Simulation summary

Compound  Space group  System  Method  Remark  V/N [Å³ per atom]  experiment
hcp Sr  -  -  DFT-LDA  -  46.1  Sr (Fm-3m): volume 56.32 Å³/atom (diffraction)
hexagonal Co3Ti3Ge2Si  P-62m  (0001) in-plane biaxial strain of -1%  DFT (PBEsol)  -  12.9  -
hexagonal WFe2  P63/mmc  -  DFT (PBE)  doubtful  12.2  -
trigonal SnZrS3Se  P3m1  (0001) in-plane biaxial strain of -3.6%  PBE+D3(BJ)  -  21.8  -